DFT results

Calculations on In1 Rh7 (Fm-3m) with TM yield an average volume per atom of 14 Å³/atom.
With r2SCAN-L, we obtain for Al1 B4 N5 (R3m) (pressurized to 20 GPa) an average volume per atom of 6 Å³/atom.
Calculations on Al2 C2 Nb1 Ti3 (P3m1) with PBEsol yield an average volume per atom of 14 Å³/atom.
Calculations on C4 Mo1 W4 (I4/m) with PET-MAD-S 1.6 (machine-learned potential) yield an average volume per atom of 11 Å³/atom.
With HSE06, we obtain for Au1 Cu2 Pd1 Pt1 (Cm) (pressurized to 10 GPa) an average volume per atom of 14 Å³/atom.
With r²SCAN, we obtain for Al1 In3 Sb4 (P3m1) an average volume per atom of 34 Å³/atom.
Calculations on wurtzite ZnTe (P6$_{3}$mc) (under biaxial strain of -1.2% in the (10-10) plane) with Stillinger-Weber (force field) yield an average volume per atom of 28 Å³/atom. Experimentally, unstrained ZnTe (P63mc) has a volume of 27.59 Å³/atom (diffraction).
Calculations on Co2 Fe1 Mn3 Ni2 (C222) with PBEsol (remark: doubtful) yield an average volume per atom of 11 Å³/atom.
Calculations on B2 N1 P1 (Pmn2$_{1}$) (pressurized to 9 GPa) with PBEsol yield an average volume per atom of 8 Å³/atom.
With HSE06, we obtain for Ba3 Bi2 Ca3 H3 Sb1 (R32) (pressurized to 2 GPa) an average volume per atom of 28 Å³/atom.
With HSE06, we obtain for Hg2 Se4 Te1 Zn3 (R3m) an average volume per atom of 27 Å³/atom.
Calculations on Ga3 In3 P4 Sb2 (Cm) (under biaxial strain of -0.8% in the (001) plane) with r²SCAN yield an average volume per atom of 25 Å³/atom.
With r2SCAN+SOC, we obtain for Ga3 Hf2 Rh6 Zr1 (Immm) an average volume per atom of 15 Å³/atom.
With MS-PBEl, we obtain for La2AgMg (Amm2) an average volume per atom of 29 Å³/atom.
Calculations on BaPt (R-3m) with PBEsol yield an average volume per atom of 36 Å³/atom. As measured, BaPt (P63/mmc) has a volume of 30.01 Å³/atom (293 K, diffraction).
Calculations on Pd3 Pt1 Sr2 (R-3m) (under biaxial strain of +0.8% in the (10-10) plane) with PBEsol yield an average volume per atom of 20 Å³/atom.
With r²SCAN, we obtain for Ru1 W2 (Cmmm) an average volume per atom of 15 Å³/atom.
With PBEsol, we obtain for Nb6Mn4CoPd (I4/mmm) an average volume per atom of 14 Å³/atom.
With r²SCAN, we obtain for InGa4N4Sb (R3m) an average volume per atom of 15 Å³/atom.
With HISS, we obtain for WP2 (Cmc21) (+2% biaxial strain in the (001) plane) an average volume per atom of 15 Å³/atom. As measured, unstrained WP2 (Cmc21) has a volume of 14.64 Å³/atom (diffraction).
With PET-MAD-S 1.6 (machine-learned potential), we obtain for PtPd (I41/amd) an average volume per atom of 15 Å³/atom.
Calculations on Ba2 Ge1 Sn1 (Amm2) (under biaxial strain of +2.25% in the (001) plane) with r²SCAN yield an average volume per atom of 38 Å³/atom.
With r2SCAN+SOC, we obtain for delafossite PtCoO$_{2}$ an average volume per atom of 10 Å³/atom.
Calculations on Mg6 O8 Zr1 (Fm-3m) with rigid-ion Morse (force field) yield an average volume per atom of 11 Å³/atom.